Computed values

Calculations on monoclinic Zn2PCl2 in C2/m with LDA yield a calculated smallest direct gap of 2.497 eV.
With PBEsol, we obtain for tetragonal strontium selenate (SrSeO4) in I4_1/a a calculated smallest direct gap of 3.746 eV.
With r2SCAN, we obtain for Be5STe4 in R3m (+2% biaxial strain in the (10-10) plane) a calculated smallest direct gap of 2.150 eV.
With DD-r2SCANH, we obtain for CsI2 in C2/m a calculated smallest direct gap of 3.170 eV.
Calculations on InGaTe3 in Cmc21 (+4.5% uniaxial strain along [100]) with Hartree-Fock yield a calculated smallest direct gap of 6.069 eV.
Calculations on tetragonal KAuSe2 in P4/mbm ((100) biaxial strain, ε = -1%) with PBEsol yield a calculated smallest direct gap of 1.103 eV.
With HSE12, we obtain for trigonal Ge2Sn4Se5Te in P3m1 ((11-20) biaxial strain, ε = -1%) a calculated smallest direct gap of 0.524 eV.
With HSE06, we obtain for monoclinic SrPbZnO2ICl in Cm a calculated smallest direct gap of 4.010 eV.
Calculations on RbHS in Cmc21 (at 3 GPa) with HSE06 yield a calculated smallest direct gap of 5.018 eV.
Calculations on orthorhombic FrCs3Br4 in Cmmm (biaxially strained by -2.25% in the (010) plane, cell otherwise fixed) with HSE06 yield a calculated smallest direct gap of 5.420 eV.
With HSE06, we obtain for tetragonal In2Ga3AlP6 in P-4m2 a calculated smallest direct gap of 2.068 eV and a hole mass (harmonic mean over directions) of 0.258 m_e.
With DD-r2SCANH, we obtain for orthorhombic thallium(III) phosphate (TlPO4) in Cmcm a calculated smallest direct gap of 4.003 eV.
Calculations on monoclinic bismuth sulfoiodide (BiSI) in C2/m with RS-DDH yield a calculated smallest direct gap of 2.284 eV. Measurements on BiSI (Pnma) find a smallest direct gap of 1.63 eV (room-temperature photoluminescence peak).
Calculations on rhombohedral BAl3Sb4 in R3m with HISS (remark: doubtful) yield a calculated smallest direct gap of 0.478 eV.
Calculations on orthorhombic SiSSe in Ima2 (biaxially strained by +2% in the (010) plane, cell otherwise fixed) with B1WC yield a calculated smallest direct gap of 3.887 eV.
With DD-RSH-CAM, we obtain for Ca4CdTe5 in I4/mmm a calculated smallest direct gap of 1.696 eV.
Calculations on trigonal PtZr2S3Se3 in P3m1 with HSE06 yield a calculated smallest direct gap of 1.702 eV.
Calculations on rhombohedral RaSrSTe in R3m (constrained to the BaSrSTe lattice) with DD-PBE0 yield a calculated smallest direct gap of 3.276 eV.
With M06-SX, we obtain for LaPtI in P-3m1 a calculated smallest direct gap of 1.517 eV.
Calculations on hawleyite (cadmium sulfide) (+1.5% uniaxial deformation along [111]) with QSGW yield a calculated smallest direct gap of 2.591 eV. Measurements on unstrained CdS (cubic, F-43m) find a band gap of 2.41 eV.
With HSE06, we obtain for rhombohedral CdAl4As4S in R3m ((0001) biaxial strain, ε = +0.75%) a calculated smallest direct gap of 2.387 eV.
With HSE06, we obtain for rhombohedral Al7P3As3Sb in R3m a calculated smallest direct gap of 1.488 eV.
Calculations on Mg2HgZn5Se8 in P3m1 with DD-RSH-CAM yield a calculated smallest direct gap of 2.039 eV.
With PBEsol0+SOC, we obtain for monoclinic Cd2Hg3STe4 in Cm (-0.8% uniaxial deformation along [010]) a calculated smallest direct gap of 0.705 eV, an energy relative to the unstrained cell of 0.299 meV/atom and a uniaxial stress, positive in tension of -0.397 GPa.
Calculations on triclinic KCaI2Br in P1 (biaxially strained by +3% in the (001) plane, cell otherwise fixed) with HSE06 yield a calculated smallest direct gap of 4.909 eV.
Calculations on zinc-blende Si0.5Ge0.5 with SOGGA11-X yield a calculated smallest direct gap of 4.219 eV.
With DSH, we obtain for B3 beryllium selenide a calculated smallest direct gap of 5.875 eV. In experiments on it, the smallest direct gap is 5.5 eV (zincblende, direct gap at zone centre).
With r2SCAN, we obtain for tetragonal AuBSe2 in I-42d a calculated smallest direct gap of 0.929 eV.
With HSE06, we obtain for tetragonal K2CdSnS4 in I-4 a calculated smallest direct gap of 2.802 eV.
With LDA, we obtain for trigonal Zr2Ru3Sn in P-3m1 (remark: doubtful: the gap is so narrow that the bands may be crossed or inverted) a calculated smallest direct gap of 0.072 eV.
Calculations on tetragonal K2ZnGeO4 in I-4 (constrained to the K2CdGeO4 lattice) with r2SCAN+D3(BJ) yield a calculated smallest direct gap of 3.243 eV.
Calculations on cubic MgTiIrGa in F-43m (-1% uniaxial deformation along [111]) with PBEsol yield a calculated smallest direct gap of 1.170 eV.